Calculated properties

| Formula | Space group | Case | experiment | Theory | Mean atomic volume [Å^3/atom] |
|---|---|---|---|---|---|
| Mg$_6$Si$_2$NF | Fm$\bar{3}$m, cubic | -0.8% (111) biaxial strain | - | DFT (LDA) | 14.8 |
| Ba$_2$BiTaO$_6$ | R$\bar{3}$, rhombohedral | - | - | DFT-PBEsol | 15.5 |
| Mg2AgGaTe3Se | Cm | - | - | DFT-PBEsol | 29.9 |
| SrAg$_2$GeS$_3$Se | P1, triclinic | - | - | hybrid DFT (HSE06) | 23.6 |
| C16 Al$_2$Cu | - | - | volume 14.96 Å³/atom (diffraction) | hybrid DFT (HSE06) | 14.8 |
| NaAg$_3$HfTe$_4$ | P$\bar{4}$3m, cubic | +2.4% axial strain in the [001] direction | - | DFT (r2SCAN) | 32.8 |
| CuIn$_2$AsSe$_2$ | I$\bar{4}$m2, tetragonal | - | - | DFT (LDA) | 24.6 |
| Ti$_2$SiMoC$_4$ | P3m1, trigonal | -3% (0001) biaxial strain | - | MACE-MPA-0 (machine-learned potential) | 12.0 |
| MnPdPtO$_6$ | P$\bar{3}$1c, trigonal | without spin polarization | - | r2SCAN+rVV10 | 10.9 |
| stannite Cu2ZnSiTe4 | I-42m | +2.4% biaxial strain in the (001) plane | - | hybrid DFT (HSE06) | 27.4 |
| Ce2N2Cl5 | Cmmm | at 4 GPa | - | MACE-MPA-0 (machine-learned potential) | 25.3 |
| CsRbMgCrH$_6$ | P3m1, trigonal | antiferromagnetic order between adjacent (10$\bar{1}$1) planes | - | DFT-PBEsol | 16.3 |
| GaSc$_3$N$_3$As | P3m1, trigonal | - | - | DFT (r2SCAN) | 16.2 |
| MoPt2Se5Te | Cm | -0.75% uniaxial strain along [010] | - | r2SCAN+rVV10 | 23.1 |
| MgHF | Ima2 | - | - | DFT (r2SCAN) | 10.4 |
| epsilon-FeSi | P2$_1$3, cubic | P = 8 GPa | - | PET-OMat-S (machine-learned potential) | 10.6 |